DFT results

formula  symmetry  case  method  remark  work function [eV]  experiment
orthorhombic ordered CuIn$_{0.5}$Al$_{1.5}$  Fmm2, no. 42  (110) slab, slab thickness = 4.3 Å  DFT-PBEsol  -  4.52  -
wilkmanite (Ni$_3$Se$_4$)  -  (001) slab, slab thickness = 15.8 Å  DFT-PBEsol  -  5.20  -
tetragonal CuIr$_2$  I4/mcm, no. 140  (101) slab, slab thickness = 7.1 Å  PW91  -  4.70  -
PdAuSn8  C222  (010) surface, 17.4 Å film  DFT-PBE  -  3.82  -
trigonal Te  P3121  (0001) surface, 9.9 Å film  MS2  -  4.57  Te (A8, P3121): work function 4.73 eV (thermionic)
orthorhombic NiCoSi$_2$  Pmc2$_1$, no. 26  (110) slab, slab thickness = 11.0 Å  DFT-PBEsol  -  4.60  -
zinc blende BiIn  -  (110) slab, slab thickness = 14.5 Å  DFT-PBEsol  -  4.16  -
WC-type CrC  P-6m2  (11-20) surface, 8.0 Å film  DFT-PBEsol  doubtful  4.33  -
Ni  -  (111) slab, slab thickness = 13.8 Å  DFT (LDA)  -  5.50  work function 5.36 eV (fcc, (111) face)
tetragonal Ga$_5$Mo$_2$  P4/mbm, no. 127  (100) slab, slab thickness = 9.1 Å  DFT (LDA)  -  4.77  -
hcp Au  P63/mmc  (10-10) surface, 20.2 Å film  DFT-PBE  -  5.22  Au (Fm-3m): work function 5.1 eV (approximate)
trigonal BiNbCl  P3m1, no. 156  two-dimensional structure, 2 ML  rev-vdW-DF2  doubtful  4.15  -
PbSnSb2  R3m  (11-20) surface, 8.3 Å film  DFT-PBEsol  -  3.91  -
2H-TaS$_2$  -  two-dimensional structure, 2 ML  PBE+D3(BJ)  -  5.93  TaS2 (P63/mmc): work function 5.6 eV
hexagonal Hf$_2$S  P6$_3$/mmc, no. 194  (10-10) slab, slab thickness = 5.9 Å  vdW-DF-cx  -  3.59  -
WC-type NbN  P-6m2, no. 187  (11-20) slab, slab thickness = 8.8 Å  PBE+rVV10L  -  4.19  NbN (phase not stated): work function 3.92 eV
tetragonal Zr$_2$CO  P4/mmm, no. 123  (110) slab, slab thickness = 4.6 Å  DFT-r2SCAN  -  2.40  -
WTiN2  P-3m1  (10-10) surface, 4.9 Å film  DFT-PBE  -  4.21  -
orthorhombic NiCoGeSi  Pmc2$_1$, no. 26  (010) slab, slab thickness = 5.9 Å  DFT-r2SCAN  -  4.29  -
orthorhombic Mo$_2$WTa$_3$  Amm2, no. 38  (010) slab, slab thickness = 8.0 Å  DFT-PBEsol  -  4.03  -
cubic Ti  Fm-3m, no. 225  (110) slab, slab thickness = 5.7 Å  DFT-PBEsol  -  3.43  Ti (hcp, P63/mmc): work function 4.33 eV
monoclinic NbHf$_3$N$_4$  C2/m, no. 12  (100) slab, slab thickness = 15.5 Å  rVV10  -  4.32  -
cubic Ir$_2$P  Fm-3m, no. 225  (111) slab, slab thickness = 9.7 Å  DFT-PBE  -  4.96  -
trigonal ordered Sn$_{0.5}$Ge$_{0.5}$  P-3m1, no. 164  (10-10) slab, slab thickness 11.1 Å, H-passivated  revPBE+D3(BJ)  -  4.19  -